Task: estimate the DFT (PBE) result for Al3AsGa2Sb4 [R3m].
Answer: heat of formation -0.19 eV per atom

Task: estimate the HSE06@PBE result for MgO3Zn2 [P3m1] (under biaxial strain of +1.5% in the (10-10) plane).
Answer: calculated VBM–CBM gap 2.89 eV
Experiment gives MgO3Zn2 (alloy, P63mc) a band gap of 3.99 eV (film, optical transmission).